Simulation summary

With DFT-PBE, we obtain for Ge3Si3N8 (C2) (+1% uniaxial strain along [100], other dimensions held) a theoretical Eg of 2.66 eV.

Calculations on Ge3SiO8 (Cmmm) with revTPSS yield a theoretical Eg of 2.04 eV.

Calculations on Ga2SeS (P63mc, no. 186) with PBE+D3(BJ) yield a theoretical Eg of 1.20 eV.

Calculations on Al3B3N5Sb (Amm2, no. 38) with rev-vdW-DF2 yield a theoretical Eg of 0.00 eV.

With DFT (LDA), we obtain for SnGeO4 (P-3m1, no. 164) a theoretical Eg of 2.11 eV.

With HSE06@PBE, we obtain for the aluminum zirconium oxide Al2Zr2O7 (C2/m, no. 12) a theoretical Eg of 5.54 eV.

With DFT (LDA), we obtain for GeIn2Te4 (R-3m, no. 166) a theoretical Eg of 0.00 eV.

With GW (G0W0@PBE), we obtain for Al3As2Sb (P3m1, no. 156) a theoretical Eg of 1.37 eV.

With PBE+D3, we obtain for a two-dimensional (2D) nanosheet of cadmium lead oxide CdPbO2 a theoretical Eg of 1.58 eV.

Calculations on InNbO4 (I-4m2) with PBEsol0 yield a theoretical Eg of 4.06 eV.

With HSE06@PBE, we obtain for Na2Zn2CSe (P4mm) (+1.5% uniaxial strain along [110]) a theoretical Eg of 1.16 eV.

With HSE06@PBE, we obtain for the barium lead zirconium oxide BaPbZr2O6 (Amm2, no. 38) (+2.4% biaxial strain parallel to (001)) a theoretical Eg of 4.72 eV.

With DFT-PBEsol, we obtain for intermetallic La2Pt3Pd3 (P-4m2, no. 115) (-2% biaxial strain parallel to (100)) a theoretical Eg of 0.00 eV.

Calculations on HZO (Pc, no. 7) (-2% biaxial strain parallel to (100)) with HSE06@PBE yield a theoretical Eg of 5.90 eV.

Calculations on TiTaRu2 (P2/m) with DFT-PBE yield a theoretical Eg of 0.00 eV.

With PBE0, we obtain for silicon dioxide (Pna21, no. 33) a theoretical Eg of 8.17 eV. Experimentally, SiO2 (amorphous) has a band gap of 8.9 eV (approximate).

With DFT-PBE, we obtain for Ti2Si2N4SO (Cm) (remark: doubtful: the k-points may have missed a band edge, or a crossing of bands) a theoretical Eg of 1.97 eV.

With HSEsol, we obtain for the indium gallium arsenide In2Ga3As5 (C2, no. 5) a theoretical Eg of 0.84 eV. Experimentally, Ga0.6In0.4As (alloy, F-43m) has a band gap of 0.9 eV (polycrystal, direct, n-type, extrapolated to 0 K, optical absorption).

With DFT (LDA), we obtain for TiSe2O6 (P21/c, no. 14) (-1.5% biaxial strain parallel to (100)) a theoretical Eg of 2.35 eV.

Calculations on the zinc lead oxide ZnPbO2 (P4mm, no. 99) with DFT (LDA) yield a theoretical Eg of 1.55 eV.

With DFT-r2SCAN, we obtain for ferroelectric lithium tantalate a theoretical Eg of 3.86 eV. Experimentally, it has a band gap of 4.7 eV.

With rev-vdW-DF2, we obtain for the molybdenum vanadium titanium selenide MoVTi2Se8 (P2/m, no. 10) a theoretical Eg of 0.00 eV.

With PBE0@PBE, we obtain for the silver niobium nitride AgNbN2 (R-3m, no. 166) a theoretical Eg of 2.64 eV.

With PBE0@PBE, we obtain for diopside (calcium magnesium metasilicate) a theoretical Eg of 8.02 eV.

Calculations on In4Te2SeS (P3m1, no. 156) with r2SCAN+D3(BJ) yield a theoretical Eg of 0.51 eV.

Calculations on post-perovskite magnesium metagermanate with DFT-PBEsol yield a theoretical Eg of 2.77 eV. As measured, MgGeO3 (Pbca) has an optical gap of 5.68 eV (polycrystal, 295 K, diffuse reflectance).

Calculations on CoNiGeSi (P21, no. 4) with TPSS yield a theoretical Eg of 0.00 eV.

Calculations on Al2PAs (R3m, no. 160) with HSE06@PBE yield a theoretical Eg of 2.10 eV.

Calculations on Zn2PbGeO6 (R3, no. 146) with DFT-r2SCAN yield a theoretical Eg of 0.71 eV.

Calculations on cubic aluminum nitride (F-43m, no. 216) with HSE06+SOC yield a theoretical Eg of 4.52 eV. Experiment gives it a band gap of 5.34 eV (zinc blende, indirect).

With DFT-HSE06, we obtain for the scandium aluminum nitride ScAl3N4 (P3m1, no. 156) a theoretical Eg of 4.30 eV.

With DFT-PBEsol, we obtain for CdSnSeTe (P3m1, no. 156) (with the lattice vectors of CdZnSeTe) a theoretical Eg of 0.00 eV.